First-principles data

crystal & symmetry & expt. & functional & density [g/cm³] & mean distance to the nearest neighbour [Å] & lattice constant a [Å] & lattice constant c [Å] & mean distance from the Pd site to its 6 nearest neighbours [Å] \\
\hline
rutile-type palladium(II) fluoride & P4_2/mnm & density 5.76 g/cm³ (tetragonal, 298 K), a = 4.931, c = 3.367 Å (diffraction) & DFT-PBEsol & 5.913 & 2.098 & 4.842 & 3.460 & 2.152 \\